HSE06+D3 run on Tl5Lu3Y2O10 (C2/m, No. 12) finished: volume = 16 Å³ per atom
r2SCAN+rVV10 run on CdPtF6 (R-3, No. 148) finished: volume = 13 Å³ per atom [experiment: volume 13.82 Å³/atom (diffraction)]